First-principles data

formula, symmetry, system, lab value, theory, calculated minimum direct band gap [eV]
MgZnO2, P-4m2, "-3% biaxial strain in the (001) plane, other dimensions held", "MgZnO2 (alloy, P63mc): band gap = 4.5 eV (film)", GW (G0W0@PBE), 4.120